Calculated properties

We ran GGA-PBEsol on monoclinic Pt4Sr3BaTe4 [C2/m, no. 12] and found that its V/N is 26.3 Å^3/atom. We ran GGA-PBEsol on trigonal Pb2Pd4Mg3 [P-3m1, no. 164] and found that its V/N is 17.7 Å^3/atom. We ran r²SCAN on tetragonal Zn2Mg2RbAs3 [P-4m2, no. 115] and found that its V/N is 24.0 Å^3/atom. We ran GGA-PBEsol on trigonal Zn2Mg4Ba3Sb6 [P31m, no. 157] and found that its V/N is 30.4 Å^3/atom. We ran r²SCAN on monoclinic ZrBaGeO5 [C2/c, no. 15] and found that its V/N is 15.1 Å^3/atom. We ran HSE06 on Mg3Al2O6 [R3m] and found that its V/N is 10.4 Å^3/atom. When tetragonal Ni2ZrSi2 [I4/mmm, no. 139] (+1% biaxial strain in the (100) plane) is calculated with r²SCAN, the V/N is 13.7 Å^3/atom. In the lab, unstrained Ni2ZrSi2 (I4/mmm) shows a volume of 13.61 Å³/atom (diffraction). We ran AM05 on tetragonal GaNiZr4 [P4/mcc, no. 124] (at 6 GPa) and found that its V/N is 17.9 Å^3/atom. We ran r²SCAN on Tl2VSCl5 [I4mm] and found that its V/N is 25.4 Å^3/atom. We ran GGA-PBEsol on hexagonal ZrTe [P-6m2, no. 187] and found that its V/N is 23.3 Å^3/atom. In the lab, ZrTe (P-6m2) shows a volume of 23.63 Å³/atom (diffraction). We ran Stillinger-Weber (force field) on 8H-ZnS (+1.2% biaxial strain in the (11-20) plane) and found that its V/N is 20.0 Å^3/atom. Measurements on unstrained ZnS (8-layer polytype, P63mc) find a volume of 19.71 Å³/atom (diffraction). We ran GGA-PBEsol on chalcopyrite-type CuPN2 (-0.8% uniaxial strain along [001]) and found that its V/N is 9.4 Å^3/atom. When rhombohedral AlIn4NSb4 [R3m, no. 160] is calculated with GGA-PBEsol, the V/N is 29.3 Å^3/atom. We ran HSE12s on tetragonal Ca2BaNP [P4/mmm, no. 123] (at 1.5 GPa) and found that its V/N is 23.9 Å^3/atom. When Pt2SSe [P-4m2] is calculated with r²SCAN, the V/N is 20.1 Å^3/atom. We ran GGA-PBEsol on monoclinic Zn2Si2P3As [C2, no. 5] and found that its V/N is 19.3 Å^3/atom.